Simulation summary

Within r2SCAN, MgO₂Zn (space group R-3m) is found to have a conduction-band effective mass of 0.29 m0.

Within PBEsol, InBSbAs (space group R3m) is found to have a density of states at the Fermi energy of 0.371 states/eV per atom.

Within PBEsol, Sc3Ga2N5 (space group I4/mmm) (+2% biaxial strain in the (100) plane) is found to have a total energy per atom referenced to zero strain of 12.07 meV per atom and a mean biaxial stress (tension positive) of 9.112 GPa.

wurtzite AsGa (space group P6₃mc) (-2.4% (0001) biaxial strain) was studied in PET-OMat-S+D3(BJ) (machine-learned potential), where its V/N equals 22 Å³/atom. Measurements on unstrained AsGa (F-43m) find a volume of 22.59 Å³/atom (diffraction).

thortveitite-type O₇V₂Zn₂ (+3% (010) biaxial strain) was studied in PBE+U (remark: doubtful), where its harmonic average of the effective mass of holes over crystal directions equals 2.824 m0.

Within PBE, YIn2GaO6 (space group R3) is found to have a C13 of 90.35 GPa, a C33 of 195.7 GPa, a C44 of 54.94 GPa, a Poisson's ratio (Voigt–Reuss–Hill average) of 0.326, a longitudinal wave velocity of the polycrystalline aggregate of 5.949 km s⁻¹ and a polycrystalline shear wave velocity of 3.023 km s⁻¹.

Within r2SCAN, MoNa₂O₆Sn (space group R-3) is found to have a harmonic average of the effective mass of holes over crystal directions of 3.076 m0.

Ag₃CdSnZn₃ (space group Pmm2) was studied in r2SCAN, where its computed electronic band gap equals 0.0 eV.

SiSn (space group Pmm2) was studied in r2SCAN, where its V/N equals 27 Å³/atom.

Al₂As₂CsLa (space group Pm) was studied in PBE+D4, where its V/N equals 34 Å³/atom.

Within MS2, AlGa₂LuS₆ (space group R3) is found to have a harmonic average of the effective mass of holes over crystal directions of 0.960 m0.

Ga₂MnSe₄ (space group I-42m) (-2.4% (001) biaxial strain) was studied in PBE, where its a-axis lattice constant equals 5.400 angstrom, its c equals 11.94 angstrom, its calculated density equals 4.868 g/cm³, its mean nearest-neighbour (NN) spacing equals 2.461 angstrom, its d_min(Ga–first shell) equals 2.452 angstrom and its longest Ga bond length in the first coordination shell equals 2.452 angstrom.

InNa₅S₂Se₂ (space group P2₁) (+1% strain along the [001] axis, no transverse cell relaxation) was studied in PBEsol, where its mean nearest-neighbour (NN) spacing equals 2.666 angstrom, its d_min(Na–first shell) equals 2.724 angstrom and its longest Na bond length in the first coordination shell equals 3.731 angstrom.

Ge₂HfNi (space group Pmn2₁) (+2.4% [001] uniaxial strain) was studied in PBEsol, where its longest Hf bond length in the first coordination shell equals 3.096 angstrom and its average lateral strain equals -0.577 %.

Within PBEsol+D3, rock salt AgCl (space group Fm-3m) (+0.75% [110] uniaxial strain) is found to have a V/N of 20 Å³/atom. Experiment gives unstrained AgCl (Fm-3m) a volume of 21.33 Å³/atom (diffraction).

TaMo3S8 (space group Imm2) (+4.5% biaxial strain in the (010) plane) was studied in r2SCAN+rVV10, where its D(E) averaged from about 0.4 eV below to about 0.4 eV above EF equals 0.240 states/eV per atom.

AsMnTe₃ (space group C2/m) was studied in SevenNet-0 (machine-learned potential) (remark: doubtful: it includes the strain energy of another functional's geometry), where its formation energy per atom equals -0.1 eV/atom.

Within r2SCAN, Ba₃Nb₂O₉Sr (space group P6₃/mmc) (-1.5% (0001) biaxial strain) is found to have an a-axis lattice constant of 5.931 angstrom, a c of 16.11 angstrom, a calculated density of 5.612 g/cm³, a mean nearest-neighbour (NN) spacing of 2.152 angstrom, a d_min(Sr–first shell) of 2.429 angstrom and a longest Sr bond length in the first coordination shell of 2.429 angstrom. Experimentally, unstrained Ba3Nb2O9Sr (P63/mmc) has a = 6.064, c = 15.38 Å (diffraction).

Li₂O₆PbTe (space group R3) was studied in PBE (remark: without LO-TO splitting), where its highest-frequency Γ mode without LO–TO splitting equals 664 cm-1.

Ba₂S₃ (space group I4₁md) (+3% [001] uniaxial strain) was studied in SevenNet-0+D3(BJ) (machine-learned potential), where its total energy per atom referenced to zero strain equals 3.790 meV per atom and its uniaxial stress (tension positive) equals 1.358 GPa.

cassiterite (O₂Sn) (4 GPa) was studied in PBE0@PBE, where its computed electronic band gap equals 3.7 eV. When O2Sn (P42/mnm) at ambient pressure is measured, the band gap is 3.6 eV (bulk).

Al₂Ba₃Si₂ (space group Immm) was studied in MS2 (remark: doubtful: it includes the strain energy of another functional's geometry), where its formation energy per atom equals -0.4 eV/atom.

Within PBE, CoFe₃Ni₂ (space group C2/m) (+2% [001] uniaxial strain) is found to have a net spin moment of 1.8 μ_B/atom.

Al₃Fe₂Sm (space group Pbcm) was studied in PBE, where its V/N equals 17 Å³/atom.